Computed values

Ba<sub>2</sub>BiNbO<sub>6</sub> (C2/m, #12)
functional: r²SCAN
E<sub>f</sub>: -2.70 eV/atom

VTe<sub>4</sub> (C2/c, #15)
functional: r²SCAN
magnetic moment per atom: 0.21 μB/atom

ZnPd5As (P4/mmm)
functional: HSE
average volume per atom: 15.4 Å3/atom

Cd<sub>3</sub>STe<sub>2</sub> (Imm2, #44)
functional: r2SCAN+rVV10
E<sub>f</sub>: -0.60 eV/atom

In3TeSeS (P3m1, #156)
functional: SevenNet-l3i5 (machine-learned potential)
remark: doubtful: it relaxed to a cell whose proportions differ from the given one's by over 8%
E<sub>f</sub>: -0.39 eV/atom

LaNiO<sub>4</sub> (P-1, #2), +2% axial strain in the [001] direction
functional: GGA-PBEsol
minimum optical phonon frequency ω<sub>min</sub> at the Γ point (imaginary modes negative): 101.1 cm^-1

Au2B (Pnnm)
functional: vdW-DF-cx
near-Fermi-level density of states (DOS, window half-width ≈ 0.4 eV): 0.329 states/eV per atom
highest Γ-point phonon frequency of the simulation cell: 545.2 cm^-1

Ruddlesden-Popper K<sub>3</sub>Zn<sub>2</sub>F<sub>7</sub>, +0.8% (100) biaxial strain
functional: r²SCAN
static dielectric constant ε<sub>0</sub>: 7.7

ZnO (P42/mnm), +0.8% uniaxial strain along [001]
functional: PET-OMAD-S (machine-learned potential)
average volume per atom: 12.4 Å3/atom
experimental value: unstrained ZnO (P63mc): volume 11.90 Å³/atom (293 K, diffraction)

Al<sub>3</sub>BN<sub>2</sub>P<sub>2</sub> (Pm, #6)
functional: rSCAN
remark: doubtful: it includes the strain energy of another functional's geometry
E<sub>f</sub>: -0.83 eV/atom

4Hb-TaS<sub>2</sub>, -0.75% (11-20) biaxial strain
functional: r2SCAN+D3(BJ)
near-Fermi-level density of states (DOS, window half-width ≈ 0.4 eV): 0.506 states/eV per atom
E(ε) − E(0): 0.854 meV per atom
average in-plane stress (tensile positive): -0.955 GPa

BaSnO<sub>3</sub> (R-3c, #167)
functional: GW (G₀W₀@PBE)
computed direct band gap: 2.324 eV
experimental value: BaSnO3 (cubic perovskite, Pm-3m): smallest direct gap 3.5 eV (approximate)

YbHgSn (P63mc)
functional: HSE
computed bandgap energy: 0.00 eV

Hf<sub>2</sub>SnS<sub>2</sub>Se<sub>4</sub> (P3m1, #156), -1% axial strain in the [11-20] direction
functional: r2SCAN+D3(BJ)
remark: without LO-TO splitting
top zone-centre optical mode: 334 cm^-1

V<sub>2</sub>CoC (R3m, #160), in the unit cell of V<sub>2</sub>IrC
functional: GGA-PBEsol
magnetic moment per atom: 0.15 μB/atom

In<sub>2</sub>CH<sub>2</sub> (P-3m1, #164)
functional: PET-MAD-S 1.6 (machine-learned potential)
E<sub>f</sub>: 0.63 eV/atom

Sn<sub>2</sub>Ge<sub>4</sub>SiC (Fmm2, #42), +0.8% axial strain in the [001] direction
functional: SevenNet-0 (machine-learned potential)
remark: doubtful: it relaxed to a cell whose proportions differ from the given one's by over 8%; without LO-TO splitting
top zone-centre optical mode: 529 cm^-1

Al<sub>4</sub>N<sub>3</sub>P (P-43m, #215), +2.25% (001) biaxial strain
functional: PET-MAD-S 1.6 (machine-learned potential)
E(ε) − E(0): 9.923 meV per atom
average in-plane stress (tensile positive): 5.430 GPa

Zr<sub>3</sub>N<sub>2</sub> (R-3m, #166), under 1.5 GPa
functional: GGA-PBEsol
remark: without LO-TO splitting
top zone-centre optical mode: 498 cm^-1

Na<sub>2</sub>CaSnSTe<sub>3</sub> (Cm, #8), +1% (100) biaxial strain
functional: GGA-PBEsol
remark: without LO-TO splitting
top zone-centre optical mode: 311 cm^-1

Sc<sub>3</sub>GaN (Pm-3m, #221)
functional: vdW-DF2
average volume per atom: 17.6 Å3/atom

SrSiP (P4/nmm)
functional: HSE
minimum optical phonon frequency ω<sub>min</sub> at the Γ point (imaginary modes negative): -81.17 cm^-1

V<sub>2</sub>Sn (I4/mmm, #139), under 3 GPa
functional: GGA-PBEsol
near-Fermi-level density of states (DOS, window half-width ≈ 0.2 eV): 0.668 states/eV per atom
avg. Fermi velocity v<sub>F</sub>: 3.293 10⁵ m/s

CaB<sub>2</sub>GeO<sub>6</sub> (R-3, #148)
functional: B3LYP
elastic tensor component C<sub>33</sub>: 159.9 GPa
elastic tensor component C<sub>44</sub>: 50.19 GPa
VRH Poisson's ratio: 0.269
longitudinal wave speed c<sub>L</sub> in a polycrystal: 7.866 km/s
transverse acoustic velocity v<sub>T</sub> in polycrystalline form: 4.424 km/s
Debye temperature from elastic wave velocities: 674.7 K